Computed values

Task: estimate the r2SCAN+D3(BJ)-ATM result for tetragonal WIrRhAl (space group I4/mmm, no. 139).
Answer: E_form -0.66 eV atom⁻¹

Q: What does vdW-DF3-opt2 give for rutile RuO2?
A: The density of states within about 0.4 eV of the Fermi energy is 0.689 states/eV per atom.

Q: What does HSE give for the (010) surface of BaSnS3 (space group Pnma) (5.9 Å film)?
A: The calculated VBM–CBM gap is 2.88 eV.

Q: What does SevenNet-l3i5 (machine-learned potential) give for the tetragonal MgCe2Cu2(100) surface (space group P4/mbm, no. 127) (slab thickness = 3.9 Å)?
A: The E_surf is 0.81 J m⁻².

Q: What does GGA-PBEsol give for Zr2TiNb2N5 (space group I4mm)?
A: The density of states within about 0.4 eV of the Fermi energy is 0.413 states/eV per atom.

Task: estimate the GGA-PBEsol result for tetragonal Ti4Fe3Pd (space group P4/mmm, no. 123).
Answer: density of states within about 0.4 eV of the Fermi energy 0.900 states/eV per atom, DOS spin polarization near EF 14.27 % and highest spin magnetic moment among all atomic sites 0.459 μ_B

Q: What does MACE-MPA-0+D3(BJ) (machine-learned potential) give for the Cd_{Ga} defect (site 1 of 3) in trigonal ordered Ga0.5Al0.5As (space group P3m1, no. 156) (1/12 substitution)?
A: The substitution energy is 1.05 eV.

Q: What does GGA-PBEsol give for a (100) film of VGeSb (about 7 Å thick (on the ordered crystal's own axes))?
A: The lattice constant a is 3.607 angstrom, the b lattice parameter is 7.804 angstrom, the nearest-neighbor distance averaged over all atoms is 2.607 angstrom and the separation of the outermost nuclei along the surface normal is 5.559 angstrom.

Task: estimate the GGA-PBEsol result for hexagonal ZrNiCuAl (space group P-6m2, no. 187).
Answer: E_form -0.51 eV atom⁻¹

Q: What does GGA-PBEsol give for the cubic double perovskite Ba2YNbO6(110) surface (slab thickness = 8.9 Å)?
A: The calculated minimum direct band gap is 2.360 eV.
In experiments on bulk Ba2YNbO6 (Fm-3m), the band gap is 3.8 eV (powder, diffuse reflectance).

Task: estimate the HSE result for a (001) film of V4Pd5 (about 7 Å thick, with Ag for the outermost Pd).
Answer: work function 4.18 eV

Q: What does MS0 give for a sheet of Mo5S3Se7 (space group Cm) (2 layers) (remark: doubtful)?
A: The electron affinity is 4.19 eV.

Task: estimate the PET-OMat-S (machine-learned potential) result for monoclinic ordered In0.5Al0.25Ga0.25S (space group C2, no. 5).
Answer: atomic volume 26.3 A^3/atom

Q: What does HISS give for trigonal YbPdTl (space group P31m, no. 157)?
A: The density of states within about 0.4 eV of the Fermi energy is 0.373 states/eV per atom.

Q: What does optPBE-vdW give for the hexagonal MnAu3(0001) surface (space group P63/mmc, no. 194) (slab thickness = 9.4 Å) (remark: not the ground state)?
A: The net magnetization is 1.09 Bohr magnetons per atom.

Q: What does PET-OMat-S (machine-learned potential) give for tetragonal Zr5FeZn4 (space group P4/mmm, no. 123)?
A: The lowest q = 0 optical phonon frequency ν_opt (minus sign if imaginary) is 37.73 cm^-1.

Task: estimate the r²SCAN result for a (100)-oriented slab of HfCuSi2 (about 7 Å thick, with silver in place of the outermost copper).
Answer: density of states within about 0.2 eV of the Fermi energy 0.490 states/eV per atom

Task: estimate the HSE03 result for tetragonal Rb4OBr2 (space group I4/mmm, no. 139).
Answer: calculated minimum direct band gap 1.506 eV

Q: What does MS0 give for Hf4Mn (space group I4/m)?
A: The density of states within about 0.4 eV of the Fermi energy is 0.929 states/eV per atom.

Q: What does vdW-DF-C09 give for the V_{Mo} (q = 0) defect in rhombohedral Mo3S3I (space group R-3, no. 148) (28-atom supercell, elemental reference states) (remark: doubtful: it includes the strain energy of another functional's geometry)?
A: The defect formation enthalpy ΔHf is 2.46 eV.

Q: What does r2SCAN+SOC give for MoRu2Al (space group P4/mmm)?
A: The density of states within about 0.2 eV of the Fermi energy is 0.552 states/eV per atom and the average Fermi velocity is 5.093 10⁵ m/s.

Task: estimate the PBEsol+U+SOC result for monoclinic CrAlSe3 (space group P21/m, no. 11).
Answer: harmonic mean of the directional hole effective masses 0.542 m₀, highest spin magnetic moment among all atomic sites 3.261 μ_B and largest orbital moment magnitude on any atom 0.008 μ_B

Q: What does r²SCAN give for the trigonal Ru2Co3Ni(11-20) surface (space group P3m1, no. 156) (slab thickness = 5.2 Å)?
A: The net magnetization is 1.15 Bohr magnetons per atom.

Task: estimate the PET-MAD-S 1.6 (machine-learned potential) result for cubic PdSn2 (space group Fm-3m, no. 225).
Answer: atomic volume 22.9 A^3/atom
Experimentally, PdSn2 (I41/acd) has a volume of 21.37 Å³/atom (diffraction).